TiTe₃ (P4/mmm, tetragonal) (at the lattice parameters of SnTe₃) was studied in HSE12s, where its highest spin magnetic moment among all atomic sites equals 1.680 μ_B.
VLiPO₅ (C2/m, monoclinic) was studied in revTPSS, where its highest spin magnetic moment among all atomic sites equals 1.003 μ_B.
Within AM05, CoCaF₅ (C2/m, monoclinic) is found to have a highest spin magnetic moment among all atomic sites of 3.018 μ_B.
Within SCAN, Cu2CdSnO4 (Imm2) (remark: not the ground state) is found to have a highest spin magnetic moment among all atomic sites of 0.636 μ_B.
MnZrSrBaO₆ (F4̄3m, cubic) (parallel (FM) spin order) was studied in DFT-HSE06, where its highest spin magnetic moment among all atomic sites equals 2.586 μ_B.
Within DFT-PBEsol, NpCl₃ (P6₃/m, hexagonal) (+1% strain applied along the [0001] axis) is found to have a highest spin magnetic moment among all atomic sites of 3.932 μ_B, a strain energy E_s of 0.294 meV per atom and a stress along the uniaxial loading direction (positive for tension) of 0.421 GPa.
Zn₂CuMgO₄ (I4̄2m, tetragonal) (at the lattice parameters of MgCdZn₂O₄) was studied in PBEsol+U, where its highest spin magnetic moment among all atomic sites equals 0.742 μ_B.
Within r2SCAN+SOC, CrRbTeO₆ (P312, trigonal) (at 10 GPa) is found to have a highest spin magnetic moment among all atomic sites of 1.120 μ_B and a highest atom-resolved orbital moment m_L in absolute value of 0.004 μ_B.
In experiments on Pd3Co (alloy, Fm-3m), the ordered moment is 2 μB (for Co, neutron diffuse scattering). Pd₃Co (P4/nmm, tetragonal) was studied in r2SCAN+rVV10 (remark: doubtful), where its highest spin magnetic moment among all atomic sites equals 2.043 μ_B.
Mn₂BeMgTe₄ (Cm, monoclinic) (+4.5% [010] uniaxial strain, lateral dimensions fixed) was studied in r2SCAN50, where its highest spin magnetic moment among all atomic sites equals 4.687 μ_B.
Within rev-vdW-DF2, VHfBr₆ (P3̄1m, trigonal) (parallel (FM) spin order) is found to have a highest spin magnetic moment among all atomic sites of 2.459 μ_B.
Within mTASK, MnMgTeO₆ (P312, trigonal) (remark: not the ground state) is found to have a highest spin magnetic moment among all atomic sites of 3.118 μ_B.
Within LDA+U, Ni₃CaSiGe₃O₁₂ (R3̄, rhombohedral) is found to have a highest spin magnetic moment among all atomic sites of 1.722 μ_B.
Within BLYP, BaSrCo4O8 (P-3) (+1.5% uniaxial strain along [0001]) is found to have a highest spin magnetic moment among all atomic sites of 2.134 μ_B.
Ba3SrFe2O6 (C2) was studied in DFT-HSE06, where its highest spin magnetic moment among all atomic sites equals 3.589 μ_B.
Fe₃SrBa₂O₉ (P3̄m1, trigonal) was studied in HISS, where its highest spin magnetic moment among all atomic sites equals 3.852 μ_B.
SnB₂VO₆ (R3̄, rhombohedral) (-2.4% strain applied along the [0001] axis) was studied in OFR2, where its highest spin magnetic moment among all atomic sites equals 1.000 μ_B.
Within optPBE-vdW, CoCa₃O (Pm3̄m, cubic) (parallel (FM) spin order) is found to have a highest spin magnetic moment among all atomic sites of 1.463 μ_B.
Within rVV10, CdCr₂C (Cm, monoclinic) (↑↑↓) (remark: doubtful) is found to have a highest spin magnetic moment among all atomic sites of 0.060 μ_B.
Within DFT-HSE06, SnMnTl₄F₁₂ (R3̄m, rhombohedral) (at 4 GPa) is found to have a highest spin magnetic moment among all atomic sites of 2.856 μ_B.
When unstrained CsVCl3 (CsNiCl3 type, P63/mmc) is measured, the ordered moment is 1.9 μB (single crystal, for V, extrapolated to 0 K). Within vdW-DF2, CsVCl3 (P63/mmc) (+1% biaxial strain in the (0001) plane) (remark: doubtful: the run may have ended in a false, metastable or unconverged electronic or spin state) is found to have a highest spin magnetic moment among all atomic sites of 2.109 μ_B.
Within WC, AlRuCrHf (F4̄3m, cubic) (biaxially strained by +1.6% in the (111) plane) is found to have a highest spin magnetic moment among all atomic sites of 2.797 μ_B.
Experimentally, CrBiO3 (monoclinic distorted perovskite, C2/c) has an ordered moment of 2.55 μB (powder, for Cr, neutron diffraction). CrBiO₃ (R3c, rhombohedral) was studied in DFT-PBEsol (remark: not the ground state), where its highest spin magnetic moment among all atomic sites equals 2.743 μ_B.
VInCaF₆ (P312, trigonal) (-1% strain applied along the [0001] axis) was studied in DFT-r2SCAN, where its highest spin magnetic moment among all atomic sites equals 1.856 μ_B, its strain energy E_s equals 0.291 meV per atom and its stress along the uniaxial loading direction (positive for tension) equals -0.202 GPa.
PuNa₃O₄ (Fmmm, orthorhombic) was studied in DFT-HSE06, where its highest spin magnetic moment among all atomic sites equals 3.470 μ_B.
Ba2CuFeO3S (P4/nmm) (-3.6% biaxial strain in the (100) plane) was studied in DFT-HSE06, where its highest spin magnetic moment among all atomic sites equals 4.135 μ_B.
In experiments on WMn3O6 (Ni3TeO6-type, R3), the ordered moment is 4.4 μB (for Mn, 5 K, neutron powder diffraction). Within TASK, WMn₃O₆ (R3̄, rhombohedral) (remark: not the ground state) is found to have a highest spin magnetic moment among all atomic sites of 4.593 μ_B and a median optical excitation energy of 6.301 eV.
Within HLE17, IrBa₄O₆ (R3̄c, rhombohedral) is found to have a highest spin magnetic moment among all atomic sites of 0.598 μ_B.
Within DFT-PBEsol, AlAg₆Co (P4/mmm, tetragonal) (at the lattice parameters of CoPt₆Al) is found to have a highest spin magnetic moment among all atomic sites of 1.400 μ_B.
Within DFT-HSE06, In2PbFeCl6 (R-3) (-2.4% uniaxial strain along [11-20]) is found to have a highest spin magnetic moment among all atomic sites of 3.618 μ_B.
CuF₃ (C2/m, monoclinic) was studied in rev-vdW-DF2, where its highest spin magnetic moment among all atomic sites equals 1.029 μ_B and its median optical excitation energy equals 2.711 eV.
GaFeRbF₆ (P312, trigonal) (strained +2.4% in shear between [0001] and [11̄00]) was studied in mTASK, where its highest spin magnetic moment among all atomic sites equals 3.822 μ_B.